Computed values

PbSnSSe (R3m, no. 160) by HSE06 hybrid DFT => calculated smallest direct gap 0.445 eV
ordered W0.5Mo0.5O3 (Pm, no. 6), uniaxial strain ∥ [010]: +1.2% by optB88-vdW => calculated smallest direct gap 2.222 eV
BaSrTi2O6 (P4/mmm) by mBJ => calculated smallest direct gap 2.956 eV [expt.: BaSrTi2O6 (alloy, Pm-3m): smallest direct gap = 3.96 eV (film, optical transmittance)]
SnS (Pnma, no. 62), uniaxial strain ∥ [001]: -2% by HSE06@PBE => calculated smallest direct gap 1.239 eV [expt.: unstrained SnS (alpha-SnS, orthorhombic Pnma): smallest direct gap = 1.3 eV (single crystal, 300 K, spectroscopic ellipsometry)]
Mg3Zn4O7 (R3m, no. 160) by DFT (PBE) => calculated smallest direct gap 1.122 eV
ordered PtS1.5Se0.5 (P3m1, no. 156) by HSEsol => calculated smallest direct gap 1.146 eV
Ba2SrTi3O9 (Cmmm), at 5 GPa by r2SCAN meta-GGA => calculated smallest direct gap 2.397 eV
ZrS2 (Pca21), -0.75% uniaxial strain along [100] by rev-vdW-DF2 => calculated smallest direct gap 1.092 eV
paraelectric LiNbO3 (R-3c, no. 167) by DFT (PBEsol) => calculated smallest direct gap 2.674 eV [expt.: LiNbO3 (R3c): smallest direct gap = 3.8 eV (single crystal, optical absorption)]
MgSnPbBr6 (P312), at 4 GPa by GLLB-SC => calculated smallest direct gap 3.124 eV
Na2GeO2 (P2_12_12_1, no. 19), with the lattice vectors of Na2SnO2 by PBE+D3(BJ) => calculated smallest direct gap 2.634 eV
ZrSi3C4 (P3m1, no. 156) by DFT (PBE) => calculated smallest direct gap 0.539 eV